Computed values

HfTiZnIn [P4mm] (+2.4% biaxial strain in the (001) plane) was studied in PET-OMAD-S (machine-learned potential) (remark: without LO-TO splitting), where its maximum zone-center phonon frequency (no LO-TO splitting) equals 226 cm⁻¹.
Cd2SnSiBi4 [I-4, no. 82] was studied in PBEsol (remark: without LO-TO splitting), where its maximum zone-center phonon frequency (no LO-TO splitting) equals 284 cm⁻¹.
Within PBEsol, CsGeTlCl6 [P312] (remark: without LO-TO splitting) is found to have a maximum zone-center phonon frequency (no LO-TO splitting) of 238 cm⁻¹.
Within r2SCAN, PbRhNb [F-43m, no. 216] (remark: without LO-TO splitting) is found to have a maximum zone-center phonon frequency (no LO-TO splitting) of 206 cm⁻¹.
HgP2 [Pna21] was studied in r2SCAN (remark: without LO-TO splitting), where its maximum zone-center phonon frequency (no LO-TO splitting) equals 463 cm⁻¹.
RbCsTe [P4/nmm, no. 129] (biaxial ε_∥ = +1.5%, (001) plane) was studied in PBEsol+D3(BJ)-ATM (remark: without LO-TO splitting), where its maximum zone-center phonon frequency (no LO-TO splitting) equals 90 cm⁻¹.
Within optB88-vdW, VF3 [Pm-3m, no. 221] (remark: without LO-TO splitting) is found to have a maximum zone-center phonon frequency (no LO-TO splitting) of 534 cm⁻¹.
Within r2SCAN, Tl3NaFr2Cl6 [Amm2, no. 38] (remark: without LO-TO splitting) is found to have a maximum zone-center phonon frequency (no LO-TO splitting) of 209 cm⁻¹.
Within r2SCAN, CdPb3Se2Te2 [R3m, no. 160] (remark: without LO-TO splitting) is found to have a maximum zone-center phonon frequency (no LO-TO splitting) of 144 cm⁻¹.
Within PET-OMAD-S (machine-learned potential), InCuSe2 [P3m1, no. 156] (remark: without LO-TO splitting) is found to have a maximum zone-center phonon frequency (no LO-TO splitting) of 226 cm⁻¹. In the lab, InCuSe2 (I-42d) shows a highest zone-centre phonon of 212 cm⁻¹ (unpolarised far-infrared reflectivity).
Hf2PdAg [Fm-3m] was studied in HSE06 (remark: without LO-TO splitting), where its maximum zone-center phonon frequency (no LO-TO splitting) equals 126 cm⁻¹.
Cu3Au2 [I4/mmm, no. 139] (at 3 GPa) was studied in PBEsol (remark: without LO-TO splitting), where its maximum zone-center phonon frequency (no LO-TO splitting) equals 221 cm⁻¹.
Ni2Pt3Ba [P6/mmm, no. 191] was studied in PBEsol (remark: without LO-TO splitting), where its maximum zone-center phonon frequency (no LO-TO splitting) equals 267 cm⁻¹.
GaHBr [Immm, no. 71] was studied in r2SCAN (remark: without LO-TO splitting), where its maximum zone-center phonon frequency (no LO-TO splitting) equals 4402 cm⁻¹.
Within PBEsol, NiZn5O6 [C2/m, no. 12] ([100], [010] shear strain component = +4.5%) (remark: without LO-TO splitting) is found to have a maximum zone-center phonon frequency (no LO-TO splitting) of 501 cm⁻¹.
Within LDA, CoFeS2 [P-4m2, no. 115] (lattice parameters set to MnCoS2 values) (remark: without LO-TO splitting) is found to have a maximum zone-center phonon frequency (no LO-TO splitting) of 428 cm⁻¹.
Al3Ga3Y2 [Pmmm, no. 47] was studied in PBEsol (remark: without LO-TO splitting), where its maximum zone-center phonon frequency (no LO-TO splitting) equals 282 cm⁻¹.
GeSn3O4 [Amm2, no. 38] was studied in rVV10 (remark: without LO-TO splitting), where its maximum zone-center phonon frequency (no LO-TO splitting) equals 439 cm⁻¹.
ZnNb3 [Pm-3n, no. 223] was studied in PET-OMat-S (machine-learned potential) (remark: without LO-TO splitting), where its maximum zone-center phonon frequency (no LO-TO splitting) equals 219 cm⁻¹.
AlNbTaTi [F-43m, no. 216] was studied in LDA (remark: without LO-TO splitting), where its maximum zone-center phonon frequency (no LO-TO splitting) equals 313 cm⁻¹.
Within PBEsol, D03 Fe3Ga [Fm-3m] (at 2 GPa) (remark: without LO-TO splitting) is found to have a maximum zone-center phonon frequency (no LO-TO splitting) of 291 cm⁻¹.
ScAg2F5 [Immm, no. 71] (lattice parameters set to Ag2AlF5 values) was studied in PBEsol (remark: without LO-TO splitting), where its maximum zone-center phonon frequency (no LO-TO splitting) equals 831 cm⁻¹.
Within r2SCAN, Sr2OI2 [Ibam, no. 72] (biaxial ε_∥ = +2%, (100) plane) (remark: without LO-TO splitting) is found to have a maximum zone-center phonon frequency (no LO-TO splitting) of 439 cm⁻¹.
Within PBEsol, TiGe2 [I4/mmm, no. 139] (lattice parameters set to WGe2 values) (remark: without LO-TO splitting) is found to have a maximum zone-center phonon frequency (no LO-TO splitting) of 240 cm⁻¹.